DFT results

We ran DFT-HSE06 on Hf₂N₃Na (P-3m1, No. 164) (-0.5% biaxial strain parallel to (0001)) and found that its calculated Eg is 2.94 eV.
When Cd₂Cs₂SSe₂ (C2/m, No. 12) (keeping the Rb₂Cd₂SSe₂ lattice) is calculated with mBEEF, the calculated Eg is 2.18 eV.
We ran DFT-HSE06 on Cd2SrWO6 (C2/m) and found that its calculated Eg is 3.42 eV.
We ran DFT-HSE06 on Hf₂IrO₈V (Cmm2, No. 35) (keeping the Hf₂NbIrO₈ lattice) and found that its calculated Eg is 1.22 eV.
When post-perovskite CaO₃Pt is calculated with DFT-HSE06, the calculated Eg is 3.01 eV.
When AgTi₃ (Pm-3n, No. 223) is calculated with DFT-HSE06, the calculated Eg is 0.00 eV.
We ran DFT-PBEsol on Cu₂Mg₃Sr (P6/mmm, No. 191) (keeping the SrMg₃Ag₂ lattice) and found that its calculated Eg is 0.00 eV.
When Si₆Ti₂W (C222, No. 21) is calculated with SCAN, the calculated Eg is 0.00 eV.
When Sn2O3 (C2/m) (+2% biaxial strain in the (001) plane, other dimensions held) is calculated with evGW0@r2SCAN, the calculated Eg is 2.69 eV.
We ran DFT-HSE06 on SrLa2Se2F4 (I4/mmm) and found that its calculated Eg is 2.22 eV.
When AlCu₂GaTe₄ (I-4, No. 82) is calculated with DD-RSH-CAM, the calculated Eg is 1.77 eV. In experiments on AlCu2GaTe4 (alloy, I-42d), the band gap is 1.42 eV (nanostructure).
When AuCuGe₂Y₂ (P3m1, No. 156) is calculated with DFT-HSE06, the calculated Eg is 0.00 eV.
When NbW₂ (Cmcm, No. 63) is calculated with DFT-HSE06, the calculated Eg is 0.00 eV.
When MgO₃Sn (P2₁/m, No. 11) (+3% biaxial strain parallel to (001)) is calculated with SOGGA11-X, the calculated Eg is 5.32 eV. In experiments on MgO3Sn (phase not stated), the optical gap is 3.38 eV (film, direct allowed, spray-deposited from 1:1 Mg:Sn solution, annealed at 500 C, Tauc plot).
We ran DFT (LDA) on BrF₄Li (I-4, No. 82) and found that its calculated Eg is 3.26 eV.
When In₄SSe₂Te (Cm, No. 8) (-4.5% biaxial strain parallel to (100)) is calculated with rVV10, the calculated Eg is 0.57 eV.
When IrNi₃Y₂ (R-3m, No. 166) is calculated with optB88-vdW, the calculated Eg is 0.00 eV.
We ran DFT-HSE06 on Al₃As₂InN₂ (Cm, No. 8) (keeping the GaAl₃N₂As₂ lattice) and found that its calculated Eg is 0.00 eV.
When YPSe4 (P-1) (at 1 GPa) is calculated with TASK, the calculated Eg is 2.14 eV.
We ran DFT-HSE06 on HgPbSe₂ (P-4m2, No. 115) (+1% biaxial strain parallel to (110)) and found that its calculated Eg is 0.74 eV.
We ran EV93 on BGa₂N₂P (Imm2, No. 44) and found that its calculated Eg is 1.62 eV.
When C₄Nb₂VW (Pmm2, No. 25) is calculated with HSE12s, the calculated Eg is 0.00 eV.
We ran HSEsol on C₂V₂Zr (R-3m, No. 166) and found that its calculated Eg is 0.00 eV.
We ran DFT-r2SCAN on HfLi₂N₂ (P-3m1, No. 164) and found that its calculated Eg is 2.33 eV.